Compound & Space group & Method & Mean atomic volume [Å³/atom] & experiment \\
\hline
PdFe3 & R-3m & EAM (force field) & 12.7 & PdFe3 (Pm-3m): volume 13.91 Å³/atom (diffraction) \\